According to PBE0, trigonal BaZrTeO₆ (P312, trigonal) has a low-frequency dielectric constant of 11.2.
At the r2SCAN meta-GGA level, hexagonal Ti₆O₉(BO₃)N (P6̄, hexagonal) shows a low-frequency dielectric constant of 35.3.
At the r2SCAN0 level, Tm2ZrO5 (C2/m) shows a low-frequency dielectric constant of 10.7.
According to r2SCAN meta-GGA, rhombohedral Si₁₇C₁₈ (R3, rhombohedral) has a low-frequency dielectric constant of 9.9.
At the r2SCANh level, monoclinic InAl₇N₈ (Cm, monoclinic) shows a low-frequency dielectric constant of 8.4.
According to r2SCAN meta-GGA, GaVO4 (Cc) has a low-frequency dielectric constant of 6.8.
At the r2SCANh level, monoclinic NdTiTaO₆ (Pc, monoclinic) shows a low-frequency dielectric constant of 18.2. In experiments on NdTiTaO6 (alloy, Pnma), the static permittivity is 43.1 (95% dense, microwave post resonator).
According to r2SCAN meta-GGA, tetragonal BeAl₂SiN₄ (I4̄, tetragonal) has a low-frequency dielectric constant of 8.4.
According to r2SCAN+rVV10, rhombohedral K₃TaSeS₃ (R3c, rhombohedral) has a low-frequency dielectric constant of 6.6.
According to PBEsol+U, beta-CrPO₄ has a low-frequency dielectric constant of 8.2.
According to r2SCANh, monoclinic TiTaO₃N (P2₁, monoclinic) has a low-frequency dielectric constant of 51.7.
According to r2SCANh, IrTaO4 (I41md) has a low-frequency dielectric constant of 22.2.